Computed values

HSE06 predicts that BiRhO3 (space group Pnma) has a calculated E<sub>gap</sub> of 1.7 eV. As measured, it has a band gap of 1.3 eV (powder, diffuse reflectance).
rev-vdW-DF2 predicts that GaITe (space group #14) has an E<sub>f</sub> of -0.4 eV/atom.
r2SCAN predicts that GaO<sub>2</sub>Rb (space group #33) has a magnetic moment per atom of 0.0 μ_B/atom.
r2SCAN gives CdNa<sub>3</sub>O<sub>6</sub>Tc (space group #5) a V/N of 13 Å3/atom.
Boltzmann equation in PET-MAD, on a structure that the potential relaxed and DFT didn't gives CuGaS<sub>4</sub>Zn<sub>2</sub> (space group #121) (temperature: 300) an average κ<sub>L</sub> at 300 K (MLIP, BTE) of 11.90 W m-1 K-1, a maximum directional lattice thermal conductivity κ<sub>lat</sub> at T = 300 K (BTE with MLIP force constants) of 11.93 W m-1 K-1, a lowest directional lattice thermal conductivity at 300 K from the Boltzmann transport equation with a machine-learning interatomic potential of 11.83 W m-1 K-1, a κ<sub>L</sub> anisotropy (max/min) at 300 K from the phonon BTE with an ML potential of 1.01, an isotropic average of κ<sub>l</sub> at 300 K in the absence of isotopic disorder (MLFF-based Boltzmann transport calculation) of 12.06 W m-1 K-1 and a mean relative phonon linewidth at 300 K (BTE, machine-learning potential) of 2.5 %.
r2SCAN predicts that Al<sub>2</sub>H<sub>18</sub>InLa<sub>3</sub> (space group #147) has a V/N of 10 Å3/atom.
r2SCAN gives Ag<sub>2</sub>BaSe<sub>2</sub> (space group #164) an optical permittivity ε<sub>opt</sub> of 7.24.
r2SCAN+rVV10 predicts that HgI<sub>5</sub>La (space group #6) has a V/N of 44 Å3/atom.
r2SCAN+rVV10 predicts that Br<sub>2</sub>Pb<sub>2</sub>Se (space group #62) has a V/N of 31 Å3/atom.
r2SCAN predicts that lanthanum sulfobromide (space group #189) has a density of 5.31 g/cm^3, an E<sub>hull</sub> (compound itself excluded from the hull) of 110 meV/atom and a cohesive energy E<sub>c</sub> of 5.08 eV/atom. In experiments on LaSBr (CeSI type, orthorhombic, Pbca), the density is 4.72 g/cm³ (X-ray density).
G0W0 from r2SCAN predicts that KMoNbO<sub>6</sub> (space group #160) (start: r²SCAN) has a smallest direct energy gap from single-shot GW with r²SCAN orbitals and eigenvalues of 3.56 eV and an offset of the smallest direct gap above the band gap in G0W0 starting from r2SCAN of 0.04 eV.
r2SCAN predicts that α-sodium vanadium trioxide has a density of 2.93 g/cm^3, an E<sub>hull</sub> (compound itself excluded from the hull) of -63 meV/atom and a cohesive energy E<sub>c</sub> of 5.36 eV/atom. When it is measured, the density is 2.91 g/cm³ (α, monoclinic, single crystal, directly measured).
r2SCAN gives Li<sub>3</sub>PdRh (space group #166) a density of 5.61 g/cm^3, an E<sub>hull</sub> (compound itself excluded from the hull) of 27 meV/atom, a cohesive energy E<sub>c</sub> of 3.10 eV/atom and a DOS at E<sub>F</sub> of 0.36 per eV per atom.
r2SCAN predicts that AgZr<sub>2</sub> (space group #139) has a room-temperature resistivity of 27 μΩ-cm.
G0W0 with spin-orbit coupling gives NbO<sub>5</sub>V (space group #9) a calculated E<sub>gap</sub> of 4.0 eV.
r2SCAN+rVV10 predicts that RhTeI (space group C2/m) has a magnetic moment per atom of 0.0 μ_B/atom.
r2SCAN+rVV10 gives spinel mercury thioindate a hole effective mass in the heaviest direction of 1.12 m_e, an energy separation to the next band at the valence band maximum of 0.41 eV, a smallest splitting between the lowest and next conduction bands near the conduction band minimum of 0.73 eV, a minimum splitting between the top two valence bands near the VBM of 0.00 eV and an average effective mass of the heavier carrier of 1.12 m_e.
r2SCAN gives O<sub>4</sub>SnTi (space group #109) an ε<sub>s</sub> of 100.
r2SCAN+rVV10 predicts that CoHf2Te2 (space group P63/mmc) has a density of 9.16 g/cm^3, an E<sub>hull</sub> (compound itself excluded from the hull) of 439 meV/atom, a cohesive energy E<sub>c</sub> of 4.99 eV/atom and a DOS at E<sub>F</sub> of 0.59 per eV per atom.
r2SCAN predicts that Na6Te5 (space group Imm2) has a V/N of 32 Å3/atom.
r2SCAN, of the electrons alone, at long wavelengths gives Be<sub>2</sub>F<sub>3</sub>O<sub>3</sub>V (space group #5) an optical index n of 1.610 and a refractive index anisotropy (Δn) of 0.076.
DD-RSH-CAM with spin-orbit coupling predicts that HgLi<sub>2</sub>SnTe<sub>4</sub> (space group #82) has a calculated E<sub>gap</sub> of 1.9 eV.
r2SCAN+rVV10 predicts that Bi<sub>2</sub>In<sub>2</sub>Se<sub>2</sub>Te<sub>3</sub> (space group #166) has a magnetic moment per atom of 0.0 μ_B/atom.
PBEsol, harmonic predicts that F<sub>4</sub>N<sub>2</sub>SrTh<sub>2</sub> (space group #139) has a PBEsol frequency of the lowest zone-center optical mode (imaginary given as negative) of 75 1/cm, a PBEsol wavenumber of the highest mode at q = 0 with no LO-TO correction of 609 1/cm, a lowest phonon frequency at cell-doubling q-points (PBEsol, negative if imaginary) of 32 1/cm, a most negative imaginary-mode wavenumber calculated with the PBEsol functional (0 if none) of 0 1/cm, a highest phonon frequency calculated with PBEsol of 673 1/cm and a ⟨ω<sub>ph</sub>⟩ from PBEsol of 258 1/cm.